First-principles data

1. Ba in Im$\bar{3}$m: PET-OMAD-S (machine-learned potential) bulk modulus 7 GPa; vs experimental value: bulk modulus = 10.3 GPa (bcc)
2. MgPb$_2$SSe$_2$ in Imm2: r²SCAN+SOC (remark: doubtful: it includes the strain energy of another functional's geometry) E$_{form}$ -0.83 eV atom⁻¹
3. Al$_2$Co$_3$V in P4/mmm, on the lattice of VCo3Ga2: HSEsol (remark: without LO-TO splitting) maximum zone-center phonon frequency (no LO-TO splitting) 390 1/cm
4. Cu2CaGeS2Te2 in Fmm2: HSE E$_{form}$ -0.70 eV atom⁻¹
5. Zn$_3$MgO$_4$ in R$\bar{3}$m: TASK computed minimum direct band gap 3.203 eV; vs experimental value: Zn3MgO4 (alloy, P63mc): band gap = 3.83 eV (film, optical absorption)
6. PtMn$_3$ in Pm$\bar{3}$m, +3% biaxial strain in the (110) plane, other dimensions held: PET-OMat-S (machine-learned potential) energy relative to the unstrained structure 29.21 meV per atom, ⟨σ$_∥$⟩ (tension positive) 9.666 GPa
7. GaBAs$_2$ in P$\bar{4}$m2, at 3 GPa: r²SCAN (remark: doubtful: two programs disagree under PBEsol) lattice thermal conductivity κ$_L$ along c at 300 K 55.41 W/m-K
8. Zr2HfN3 in Immm: HISS mean density of states in a window of roughly ±0.2 eV centred on E$_F$ 0.263 states/eV per atom
9. GdKTe$_2$ in R$\bar{3}$m: r²SCAN largest atomic spin magnetic moment 7.059 μB
10. antiperovskite Mg$_3$NSb: GGA-PBEsol cell volume per atom 16.3 A^3/atom
11. Bi2Te3-type In$_2$Te$_3$ in R$\bar{3}$m, +1.5% uniaxial strain along [11-20]: HSE06+D3(BJ) mean density of states in a window of roughly ±0.2 eV centred on E$_F$ 0.164 states/eV per atom, energy relative to the unstrained structure 1.404 meV per atom, uniaxial stress (+ tensile, − compressive) 1.004 GPa
12. marcasite-type RuN$_2$: r²SCAN mean density of states in a window of roughly ±0.4 eV centred on E$_F$ 0.437 states/eV per atom
13. CoIr$_3$ in Pm$\bar{3}$m: rSCAN (remark: doubtful: a missing or small moment may come from starting with too little spin, or none) mean density of states in a window of roughly ±0.2 eV centred on E$_F$ 1.377 states/eV per atom, mean magnitude of the group velocity on the Fermi surface 3.934 10⁵ m/s
14. Co$_6$Lu$_2$YCa$_3$ in Cmmm: HSE12 cell volume per atom 18.1 A^3/atom
15. FeNb$_5$ in P4/mmm, +0.8% biaxial strain in the (001) plane: HSE (remark: without LO-TO splitting) maximum zone-center phonon frequency (no LO-TO splitting) 237 1/cm
16. LaRhAl4Si2 in P4/mmm: GGA-PBEsol mean density of states in a window of roughly ±0.2 eV centred on E$_F$ 0.318 states/eV per atom, modulus of rigidity (Hill average) 54.04 GPa, Young's modulus E in the Hill approximation 138.7 GPa, C11 174.1 GPa, C12 70.33 GPa, C13 73.04 GPa
17. ZrNiO$_3$ in R$\bar{3}$, +1.5% biaxial strain in the (10-10) plane, other dimensions held: r²SCAN lowest optical phonon frequency at Γ (imaginary shown as negative) 160.6 1/cm
18. Cu$_4$Si in Im$\bar{3}$m: PET-MAD-S 1.6 (machine-learned potential) bulk modulus 106 GPa
19. CdZnAl2In2O8 in Cm: optPBE-vdW ΔE$_{mix}$ vs. R3m CdZnIn$_4$O$_8$ and R3m CdZnAl$_4$O$_8$ 72.60 meV per atom
20. Ga$_2$LiRbS$_4$ in I$\bar{4}$, +3% biaxial strain in the (100) plane: GGA-PBEsol (remark: without LO-TO splitting) maximum zone-center phonon frequency (no LO-TO splitting) 358 1/cm
21. Mg2PtAg in P4/mmm: r²SCAN mean density of states in a window of roughly ±0.2 eV centred on E$_F$ 0.337 states/eV per atom, mean magnitude of the group velocity on the Fermi surface 8.151 10⁵ m/s, intraband plasma frequency ω$_p$ (isotropic average) 7.404 eV, ω$_p$ (basal plane) 7.092 eV, c-axis unscreened plasma energy 7.991 eV, ⟨ρλ⟩ (orientational average) 9.662 10⁻¹⁶ Ω m²
22. AgNb$_8$ in I4/mmm: GGA-PBEsol C33 259.3 GPa, C44 48.52 GPa, Poisson's ratio ν$_H$ in the Hill approximation 0.386, longitudinal sound speed in the polycrystalline material 5.145 km s⁻¹, polycrystalline transverse sound velocity 2.215 km s⁻¹, Θ$_D$ (elastic) 287.0 K
23. PtPdFr$_2$H$_4$ in Amm2: r²SCAN E$_{form}$ -0.35 eV atom⁻¹
24. W$_3$MoN$_2$ in Pmm2: r²SCAN mean W–neighbor distance (2 nearest neighbors) 2.131 Å
25. AuV in P4/nmm, on the lattice of TiAu: N12 net magnetic moment μ 0.25 μB per atom
26. AlAu$_2$ in Cmc2$_1$: DFT-LDA mean density of states in a window of roughly ±0.2 eV centred on E$_F$ 0.271 states/eV per atom
27. VPd in Pmma: r²SCAN cell volume per atom 14.1 A^3/atom
28. Al$_2$TlCo$_3$ in P4/mmm: GGA-PBEsol lowest optical phonon frequency at Γ (imaginary shown as negative) 85.13 1/cm
29. In$_3$P$_2$As in P$\bar{3}$m1, +1% uniaxial strain along [0001], other dimensions held: DFT-LDA mean density of states in a window of roughly ±0.2 eV centred on E$_F$ 0.505 states/eV per atom
30. CaBa$_3$Te$_4$ in Cmmm, -2% biaxial strain in the (001) plane: DFT-LDA cell volume per atom 37.1 A^3/atom
31. L21 InNi$_2$Ti: optB88-vdW E$_{form}$ -0.35 eV atom⁻¹; vs experimental value: formation enthalpy = -114 kJ/mol (by high-temperature direct reaction calorimetry)
32. ZnAuAgMgCa in C222$_1$: GGA-PBEsol cell volume per atom 20.7 A^3/atom